Computed values

At the PBE+D3(BJ) level, monoclinic Nb2SeS3Br4 (Cm, No. 8) shows a density of 4.688 g/cm³, a mean distance to the nearest neighbour of 2.428 Å, a lattice constant a of 6.573 Å, a lattice constant b of 11.44 Å, a lattice constant c of 6.825 Å and a β of the conventional cell of 110.0 °. According to DFT (LDA), a free-standing 2D crystal of 1T-titanium diselenide (P-3m1, No. 164) (2 layers) has a density of states within about 0.2 eV of the Fermi level of 0.280 states/eV per atom. At the DFT-PBE level, CdI2-type iridium ditelluride shows a formation energy of -0.26 eV/atom. At the DFT-PBEsol level, CoPdNi4Si12 (Cmmm) shows a formation energy of -0.45 eV/atom. According to DFT-PBE, a (0001)-cut slab of zinc (Zn) (about 7 Å thick, with Al for the outermost Zn) has a density of states within about 0.2 eV of the Fermi level of 0.495 states/eV per atom. At the DFT-PBE level, a (100) film of CsCNS (about 8 Å thick, with Se for the outermost S) shows a mean distance to the nearest neighbour of 1.828 Å, a height between the outermost atoms of 8.001 Å and a distance from a replaced site to the nearest atom of the rest of the film of 1.798 Å. At the DFT (LDA) level, a free-standing 2D crystal of monoclinic BiSbSe2Te (P2/m, No. 10) (2 layers) shows a mean electron effective mass of 0.09 m_e. According to DFT-PBEsol, the (11-20) surface of Si2CGe (P3m1) (3.4 Å film) has a work function of 4.53 eV. At the PET-MAD-S 1.6 (machine-learned potential) level, the (10-11) facet of t-tellurium (8.4 Å film) shows a surface energy of 0.31 J/m2. At the DFT-PBE level, a neutral Nb-on-Ta antisite defect in cubic TaNb3C4 (Pm-3m, No. 221) (32-atom cell) (remark: doubtful: the k-mesh, or the interpolation on it, may be too coarse) shows a density of states within about 0.4 eV of the Fermi level of 0.351 states/eV per atom. As measured, MoSe2 (3-layer polytype, R3m) has an optical gap of 1.4 eV (nanostructure, 2 layers, 4 K, photoluminescence). At the rev-vdW-DF2 level, a free-standing 2D crystal of 3R-molybdenum diselenide (2 layers) shows a computed band gap of 1.16 eV. At the DFT-PBEsol level, the (0 0 1) facet of monoclinic Al2Ge2O7 (C2/c, No. 15) (13.7 Å film) shows an ionization energy of 7.90 eV. At the DFT-PBEsol level, the (001) surface of pyrite-type RuS2 (Pa-3) (11.2 Å film) shows an electron affinity of 4.33 eV. At the DFT-r2SCAN level, the (1 0 0) facet of orthorhombic Ga2AlAsSb2 (Imm2, No. 44) (8.6 Å film) shows a surface energy of 0.62 J/m2. At the DFT-PBE level, the (11-20) facet of trigonal Ga2AlAs3 (P3m1, No. 156) (10.2 Å film) shows a surface energy of 0.61 J/m2. At the DFT-r2SCAN level, the (11-20) facet of rhombohedral Ba2PCl (R-3m, No. 166) (6.9 Å film) shows a mean distance to the nearest neighbour of 3.105 Å, a distance between the film's outermost nuclei of 4.475 Å and a shortest distance between two atoms of 3.020 Å.